Simulation summary

tetragonal Ca2SeF2 (space group #139) / PBEsol+D4+SOC (remark: without LO-TO splitting) / top optical phonon: 366 cm-1
orthorhombic InGaAsSb (space group #31) / SCAN+rVV10 (remark: doubtful: it includes the strain energy of another functional's geometry) / energy of formation: -0.2 eV/atom
rhombohedral CaMgAsCl (space group #166) / rVV10 / bulk modulus: 36 GPa
BaSrCa2O8 (space group C2/m) / SevenNet-l3i5 (machine-learned potential) (remark: doubtful: it relaxed to a cell whose proportions differ from the given one's by over 8%) / bulk modulus: 70 GPa
RbNa2Sc3Se6 (space group Cm) / HSE12 (remark: without LO-TO splitting) / top optical phonon: 299 cm-1
tetragonal zircon BiVO4 (space group #141), -0.8% biaxial strain in the (001) plane / LDA / volume: 14 Å³/atom; vs experimental value: unstrained BiVO4 (I41/amd): volume 14.63 Å³/atom (diffraction)
WMoSe4 (space group Cm), at 2 GPa / HSE06+D3 / longest distance from W to its first shell of neighbours: 2.506 Å / change in volume: -4.748 %
TiZrGeSe6 (space group R3) / r²SCAN+rVV10 / density of states within about 0.2 eV of the Fermi level: 0.248 states/eV per atom
NaLiSe (space group F-43m) / PBEsol / energy of formation: -1.1 eV/atom
orthorhombic Zn2TiSe2S2 (space group #42) / PBEsol / energy of formation: -0.8 eV/atom
rhombohedral BaSiF6 (space group #148) / PET-MAD-S 1.6 (machine-learned potential) / energy of formation: -3.8 eV/atom; vs experimental value: BaSiF6 (R-3m): formation enthalpy -2894 kJ/mol (298 K)
monoclinic Au3Ag2 (space group #12) / LDA / density of states within about 0.2 eV of the Fermi level: 0.270 states/eV per atom
cubic Au4Pb4BiSb3 (space group #215) / SCAN / computed band gap: 0.0 eV
orthorhombic ZrNi5 (space group #65), +1.6% uniaxial strain along [010] / r²SCAN+SOC / density of states within about 0.2 eV of the Fermi level: 1.003 states/eV per atom / energy relative to the unstrained cell: 1.259 meV/atom / uniaxial stress, positive in tension: 1.996 GPa
orthorhombic LiTlCl2 (space group #63), +1.5% biaxial strain in the (010) plane / SOGGA / computed band gap: 3.3 eV
rhombohedral Nb2WB6 (space group #166) / HSE06 / computed band gap: 0.0 eV